First-principles data

## Pb3Se2Te in P2/m
DFT-PBEsol results
volume: 30.1 Å³ per atom

## PbSb2O6 (lead metaantimonate) in P-31m
DFT-PBEsol results
volume: 14.7 Å³ per atom
observed: volume = 14.49 Å³/atom (diffraction)

## CoNiSi in Pnma
PET-OMat-S (machine-learned potential) results
volume: 10.8 Å³ per atom

## AuYSi in Cmc2_1
DFT (r2SCAN) results
volume: 20.7 Å³ per atom
observed: AuYSi (P63mc): volume = 20.03 Å³/atom (diffraction)